Calculated properties

Compound & Symmetry & Theory & Mean atomic volume [A^3/atom] & experimental value \\
\hline
Mg2NF & I41/amd & vdW-DF-C09 & 11.1 & volume 11.00 Å³/atom (diffraction) \\